- InLu2H2 (I4/mmm): DFT (r2SCAN) ρ(300 K) 20 micro-ohm cm
- LiPdH (P4/mmm): DFT (r2SCAN) average volume per atom 10 Å³/atom
- monoclinic lithium hexafluorozirconate (P21/c): DFT (r2SCAN) electronic part of the relative permittivity (ε_el) 2.33, frequency of the lowest Γ-point optical mode 56 cm-1, max. Gamma-point phonon frequency (incl. LO/TO splitting) 644 cm-1
- L10 PtCo: phonons alone in PBEsol, with the spins held in order, at 300 K phonon contribution to the electrical resistivity at 300 K 3.86 micro-ohm cm, phonon-limited electron MFP at 300 K 31.8 nm; vs measured: PtCo (ordered face-centred tetragonal, P4/mmm): resistivity = 27 μΩ cm (slowly cooled, 23 wt% Co, approximate value)
- Al2GaY5Si7 (P-6m2): linear response in PBEsol λ_e-ph 0.63
- La2SeF4 (R-3m): DFT (r2SCAN) theoretical E_g (direct) 3.39 eV
- GeSe (Cmcm): hybrid DFT (HSE06) theoretical E_g (direct) 1.13 eV; vs measured: GeSe (Pnma): smallest direct gap = 1.15 eV (single crystal, room-temperature absorption)
- Li4Ta2O5 (Pmma): an independent-particle absorption spectrum (r2SCAN+rVV10, shifted to HSE06's gap) birefringence at 589 nm 1.105, n at 589 nm 2.75, theoretical offset of the absorption edge above E_g 0.05 eV
- Ti3Nd4O12 (R-3): DFT (r2SCAN) average volume per atom 12 Å³/atom
- Pb4NaS5 (I4/m): linear response in r2SCAN e-ph coupling parameter λ from the r²SCAN meta-GGA 0.59
- K3BAs2 (C2/c): DFT (r2SCAN) mean refractive index change per unit pressure 18.85 10⁻³ per GPa, max. stress optical coefficient (SOC) 89.82 per TPa, maximum acousto-optic figure of merit M_2 for longitudinal waves 21.51 10⁻¹⁵ s³/kg, Brillouin figure (n⁷p²/ρv)_max 1452.5 10⁻⁹ m² s/kg
- CoCaB4 (Cmmm): DFT (PBEsol) ρ(300 K) 23 micro-ohm cm